Crystal	Symmetry	System	Functional	Remark	Result	experimental value
trigonal sodium sulphite	P-3, trigonal	neutral antisite sodium on the sulfur sublattice (Na_S), cell size N_atoms = 36	HSE06	-	computed widest band gap in the vicinity of the Fermi level 2.921 eV; computed energy gap between occupied and unoccupied states 2.754 eV; net spin magnetization integrated over the cell 3 Bohr magnetons; largest atomic spin magnetic moment 0.964 Bohr magnetons	-
orthorhombic gold monoiodide	Fddd, orthorhombic	nickel at the gold position (Ni_Au), 1 of 16 replaced	HSE12s	-	computed widest band gap in the vicinity of the Fermi level 2.315 eV; computed energy gap between occupied and unoccupied states 2.315 eV; net spin magnetization integrated over the cell 1 Bohr magnetons; largest atomic spin magnetic moment 1.009 Bohr magnetons	-
Cd5Hg2Se7	P1	-	SCAN+rVV10	-	computed widest band gap in the vicinity of the Fermi level 0.310 eV; computed energy gap between occupied and unoccupied states 0.310 eV	-
trigonal Al3In3P2As4	P3m1, trigonal	neutral antisite indium on the aluminum sublattice (In_Al) (next to 4 P), cell size N_atoms = 48	r²SCAN	-	computed widest band gap in the vicinity of the Fermi level 1.056 eV; computed energy gap between occupied and unoccupied states 1.056 eV	-
orthorhombic ordered Mg0.75Cd0.25O	Pmn2_1, orthorhombic	copper at the cadmium position (Cu_Cd), 1 of 4 replaced	HSE06	doubtful	computed widest band gap in the vicinity of the Fermi level 3.307 eV	-
monoclinic Al5GaP3As3	Pm, monoclinic	neutral phosphorus vacancy defect (Vac_P) (site 2 of 3), cell size N_atoms = 24	r²SCAN	-	computed widest band gap in the vicinity of the Fermi level 0.696 eV; computed energy gap between occupied and unoccupied states 0.000 eV	-
triclinic rubidium hydrogen selenate	P1, triclinic	neutral hydrogen vacancy defect (Vac_H) (site 2 of 3), cell size N_atoms = 42	HISS	-	computed widest band gap in the vicinity of the Fermi level 3.421 eV; computed energy gap between occupied and unoccupied states 3.346 eV; net spin magnetization integrated over the cell 1 Bohr magnetons; largest atomic spin magnetic moment 0.760 Bohr magnetons	-
rhombohedral SnSb2Te4	R-3m, rhombohedral	yttrium at the antimony position (Y_Sb), 1 of 8 replaced	HSE06	-	computed widest band gap in the vicinity of the Fermi level 0.875 eV; computed energy gap between occupied and unoccupied states 0.875 eV	-
monoclinic lanthanum diselenide	C2/m, monoclinic	arsenic at the selenium position (As_Se) (4-fold site), 1 of 20 replaced	TPSSh	doubtful	computed widest band gap in the vicinity of the Fermi level 0.662 eV; computed energy gap between occupied and unoccupied states 0.662 eV	LaSe2 (P21/c): band gap 1.06 eV (film, optical transmission)
cubic Pb2K2O3	I2_13, cubic	neutral native oxygen interstitial (O_i), cell size N_atoms = 28	HSE06	-	computed widest band gap in the vicinity of the Fermi level 1.482 eV; computed energy gap between occupied and unoccupied states 1.482 eV	-
monoclinic Ge2BiSb3Te8	Cm, monoclinic	-	HSE03	-	computed widest band gap in the vicinity of the Fermi level 0.368 eV; computed energy gap between occupied and unoccupied states 0.368 eV	-
Sn3TiS2Se6	-	2D sheet	HSE06	-	computed widest band gap in the vicinity of the Fermi level 0.773 eV; computed energy gap between occupied and unoccupied states 0.773 eV	-
beta-digallium triselenide	-	indium at the gallium position (In_Ga) (site 2 of 2), 1 of 12 replaced	HSE06	-	computed widest band gap in the vicinity of the Fermi level 2.045 eV; computed energy gap between occupied and unoccupied states 2.045 eV	undoped Ga2Se3 (β, Cc): band gap 1.98 eV (300 K, electrical)
trigonal ordered Sc0.125In0.375Al0.5N	P3m1, trigonal	germanium at the indium position (Ge_In) (site 3 of 3), 1 of 9 replaced	MS-B86bl	-	computed widest band gap in the vicinity of the Fermi level 1.044 eV; computed energy gap between occupied and unoccupied states 0.000 eV	-
rhombohedral ZrGe2N4	R3m, rhombohedral	-	DD-RSH-CAM	-	computed widest band gap in the vicinity of the Fermi level 2.015 eV; computed energy gap between occupied and unoccupied states 2.015 eV	-
orthorhombic ordered Sc0.4Al0.6N	Imm2, orthorhombic	sulfur at the nitrogen position (S_N) (next to 4 Al), 1 of 25 replaced	r²SCAN	-	computed widest band gap in the vicinity of the Fermi level 3.067 eV; computed energy gap between occupied and unoccupied states 0.000 eV	-
TiGeTe4	-	2D sheet	HSEsol+SOC	-	computed widest band gap in the vicinity of the Fermi level 0.981 eV; computed energy gap between occupied and unoccupied states 0.981 eV	-
CaIrO3-type magnesium metagermanate	-	phosphorus at the oxygen position (P_O) (4-fold site), 1 of 18 replaced	HISS	-	computed widest band gap in the vicinity of the Fermi level 2.823 eV; computed energy gap between occupied and unoccupied states 2.823 eV; net spin magnetization integrated over the cell 1 Bohr magnetons; largest atomic spin magnetic moment 0.481 Bohr magnetons	undoped MgGeO3 (Pbca): optical gap 5.68 eV (polycrystal, 295 K, diffuse reflectance)
β-lithium orthotantalate	-	germanium at the tantalum position (Ge_Ta), 1 of 4 replaced	DD-r2SCANH	doubtful	computed widest band gap in the vicinity of the Fermi level 3.598 eV	undoped Li3TaO4 (C2/c): smallest direct gap 4.85 eV (diffuse reflectance)
BiInSb2Te6	P1	neutral Te vacancy (site 6 of 6), 30-atom cell	HSE06+D3(BJ)	-	computed widest band gap in the vicinity of the Fermi level 0.405 eV; computed energy gap between occupied and unoccupied states 0.405 eV	-
rhombohedral Y3LaO6	R3, rhombohedral	-	LDA	-	computed widest band gap in the vicinity of the Fermi level 4.145 eV; computed energy gap between occupied and unoccupied states 4.145 eV	-
tetragonal Rb2TeBr4I2	I4/m, tetragonal	-	revM06	-	computed widest band gap in the vicinity of the Fermi level 4.193 eV; computed energy gap between occupied and unoccupied states 4.193 eV	-
Sn3Si5	Pm	neutral O interstitial, 32-atom cell	GGA-PBEsol	-	computed widest band gap in the vicinity of the Fermi level 0.227 eV; computed energy gap between occupied and unoccupied states 0.227 eV	-
orthorhombic VLiRb2S4	Fddd, orthorhombic	-	DD-r2SCANH	-	computed widest band gap in the vicinity of the Fermi level 3.641 eV; computed energy gap between occupied and unoccupied states 3.641 eV	-